When diniobium pentoxide (space group Pmmn, orthorhombic) (+2% [001] uniaxial strain) is calculated with AM05, the computed energy gap is 2.37 eV. When unstrained Nb2O5 (phase not stated) is measured, the band gap is 3.41 eV.
When α-CsPbI3 (space group Pm-3m) (at 1 GPa) is calculated with DFT-PBEsol, the computed energy gap is 1.01 eV.
When TiOTe (space group P3m1, trigonal) is calculated with DFT-PBE, the computed energy gap is 0.00 eV.
When 8H-zinc monosulfide (space group P6<sub>3</sub>mc, hexagonal) (uniaxial [0001] strain of +4.5%, laterally clamped) is calculated with DFT-PBE, the computed energy gap is 1.73 eV. Measurements on unstrained ZnS (8H, P63mc) find a band gap of 3.83 eV.
We ran DFT-PBE on Ba<sub>2</sub>BiTaS<sub>6</sub> (space group Fm-3m, cubic) (external pressure of 4 GPa) and found that its computed energy gap is 0.97 eV.
When GeSn3O4 (space group P4mm) (at 3 GPa) is calculated with DFT-PBE, the computed energy gap is 0.16 eV.
When ScCu<sub>2</sub>GaO<sub>4</sub> (space group P-3m1, trigonal) (under biaxial strain of +1.5% in the (0001) plane) is calculated with DFT-HSE06, the computed energy gap is 2.20 eV.
When KYS2 (space group R-3m) is calculated with HSE06@PBE, the computed energy gap is 3.45 eV. Experimentally, KYS2 (R-3m) has a band gap of 4.01 eV (doped, band edge in photoluminescence excitation).
When AlBN<sub>2</sub> (space group R3m, rhombohedral) (under biaxial strain of -1% in the (0001) plane) is calculated with DFT-PBEsol, the computed energy gap is 2.96 eV.
When high quartz (silicon(IV) oxide) (+1.5% [1-100] uniaxial strain) is calculated with r2SCAN+D3(BJ), the computed energy gap is 6.25 eV. In experiments on unstrained SiO2 (phase not stated), the band gap is 9.0 eV (300 K).
When Bi<sub>2</sub>SbTe<sub>3</sub> (space group P3m1, trigonal) (under biaxial strain of +1% in the (0001) plane) is calculated with PBE0@PBE (remark: doubtful: the step to a band edge, which was taken from another method's bands, may not hold here), the computed energy gap is 0.53 eV.
When ordered TaSi<sub>0.5</sub>Ge<sub>0.5</sub> (space group Pmmm, orthorhombic) is calculated with vdW-DF-cx, the computed energy gap is 0.00 eV.